| compound | space group | case | theory | remark | highest optical phonon frequency at Γ [cm^-1] | measured |
|---|---|---|---|---|---|---|
| BN | F-43m, cubic | - | PBEsol | without LO-TO splitting | 1051 | highest zone-centre phonon 1056 cm⁻¹ (zinc blende (cubic), Raman scattering) |
| Sc2TeS | R3m, rhombohedral | -1% isotropic strain within the (11-20) plane | PET-OMat-S (machine-learned potential) | without LO-TO splitting | 335 | - |
| ZrNiGe half-Heusler | - | +3% biaxial strain in (001), no Poisson relaxation | r2SCAN | without LO-TO splitting | 229 | - |
| SrBePH | P3m1, trigonal | - | r2SCAN | without LO-TO splitting | 1471 | - |